Simulation summary

We ran DFT-r2SCAN on Pb$_4$SnSe$_3$Te$_2$ in #107 (-2% biaxial strain in the (001) plane) and found that its strain energy is 9.972 meV atom⁻¹ and its average in-plane stress (tensile positive) is -2.460 GPa.
We ran DFT-PBEsol on Ta$_3$B$_4$ in #71 and found that its formation energy is -0.83 eV atom⁻¹.
We ran GW (G0W0 from PBE) on Li$_3$N in #191 (+2% biaxial strain in the (0001) plane, other dimensions held) and found that its computed direct gap E$_g$,dir is 1.942 eV.
When NiPdPb$_2$O$_8$ in #44 is calculated with DFT-PBEsol, the computed energy gap is 0.00 eV.
We ran SCAN+rVV10 on Sc3GeN2 in P63/mmc (at 3 GPa) and found that its N(E) within ~0.4 eV of E$_F$ is 0.192 states/eV per atom.
When Ti$_6$CrCo$_5$ in #65 is calculated with DFT-r2SCAN, the total magnetic moment per atom is 0.25 Bohr magnetons per atom.
We ran SevenNet-0 (machine-learned potential) on TaMoNiAl in #216 and found that its polycrystalline longitudinal sound velocity is 4.892 km/s, its shear sound speed (polycrystalline) is 1.778 km/s and its Debye temperature derived from elastic moduli is 244.3 K.
When AgScInAl in Pmmm is calculated with DFT-PBEsol, the N(E) within ~0.2 eV of E$_F$ is 0.523 states/eV per atom and the avg. Fermi velocity v$_F$ is 6.092 10⁵ m/s.
Experiment gives WC (P-6m2) a C33 of 972 GPa (single crystal, ultrasonic pulse-echo), a C44 of 328 GPa (single crystal), a Poisson's ratio of 0.23 (α-WC), a longitudinal speed of sound of 7.04 km/s (ceramic, hot-pressed, 2.8 wt% W2C, about 1% porosity), a transverse speed of sound of 4.3 km/s (ceramic, hot-pressed, 2.8 wt% W2C, about 1% porosity) and a Debye temperature of 493 K (hexagonal, calorimetric, computed per mole of metal atoms only, low-temperature specific heat). We ran DFT-r2SCAN on hexagonal WC in #187 and found that its elastic stiffness constant C$_{33}$ is 992.9 GPa, its elastic stiffness constant C$_{44}$ is 314.2 GPa, its ν$_H$ is 0.205, its polycrystalline longitudinal sound velocity is 7.173 km/s, its shear sound speed (polycrystalline) is 4.368 km/s and its Debye temperature derived from elastic moduli is 656.8 K.
We ran DFT-r2SCAN on KAg$_2$AsCl$_6$ in #146 (on the lattice of KAg2SbCl6) (remark: doubtful: it relaxed to a cell whose proportions differ from the given one's by over 8%) and found that its conduction-band effective mass is 1.26 m₀.
We ran DFT-PBEsol on CdMnTe2 in Cm (+1% biaxial strain in the (001) plane) (remark: doubtful) and found that its hole effective mass (harmonic mean over directions) is 0.374 m₀.
When HfSnPtSe$_6$ in #156 is calculated with evGW0@r2SCAN, the computed direct gap E$_g$,dir is 1.738 eV.
When Mg$_2$ZnCoF$_8$ in #2 (+3.38% shear strain between [100] and [001]) is calculated with DFT-PBEsol, the total magnetic moment per atom is 0.25 Bohr magnetons per atom.
We ran DFT-HSE06 on YZn$_2$Al in #194 and found that its bulk modulus is 74 GPa.
When Mn$_4$Co$_8$Sn$_3$Si in #166 is calculated with DFT-PBEsol, the N(E) within ~0.4 eV of E$_F$ is 0.424 states/eV per atom, the spin polarization ratio near the Fermi energy is 52.12 % and the maximum local spin moment is 3.160 Bohr magnetons.
We ran DFT-r2SCAN on Pt$_5$LiAg$_2$ in #139 and found that its unit-cell parameter a is 3.911 angstrom, its c lattice constant is 15.93 angstrom, its mass per unit volume is 16.33 g/cc, its mean distance to the closest neighbouring atom is 2.709 angstrom, its minimum first-shell coordination distance d$_{min}$ of Ag is 2.766 angstrom and its longest Ag–neighbour distance in the first coordination sphere is 2.902 angstrom.
We ran DFT (LDA) on TaNi$_2$Mo$_8$ in #12 (remark: doubtful: it includes the strain energy of another functional's geometry) and found that its formation energy is 0.12 eV atom⁻¹.
When Ta3Nb7 in C2/m is calculated with DFT-PBEsol, the V/N is 17.6 Å^3/atom.
We ran DFT-r2SCAN on TiVCo4 in F-43m and found that its formation energy is -0.12 eV atom⁻¹.
When MgBeZn$_3$Se$_5$ in #44 is calculated with TASK, the hole effective mass (harmonic mean over directions) is 0.454 m₀.
When Sr$_3$Ge$_2$O$_7$ in #139 (-3% uniaxial strain along [110]) is calculated with DFT-PBEsol, the hole effective mass (harmonic mean over directions) is 1.066 m₀, the strain energy is 9.480 meV atom⁻¹ and the σ$_{uniaxial}$ (tensile > 0) is -8.302 GPa.
When NiPd$_3$Au$_3$Al in #40 is calculated with DFT-r2SCAN (remark: doubtful), the N(E) within ~0.4 eV of E$_F$ is 0.436 states/eV per atom.
When Fe$_5$Co$_2$Pt in #160 (+3% biaxial strain in the (0001) plane) is calculated with DFT-r2SCAN, the total magnetic moment per atom is 2.36 Bohr magnetons per atom.
Experiment gives unstrained In2O3 (cubic bixbyite, Ia-3) a band gap of 2.7 eV (single crystal, photoemission). When In$_2$O$_3$ in #36 (+1.5% biaxial strain in the (001) plane) is calculated with DFT-HSE06, the computed energy gap is 2.63 eV.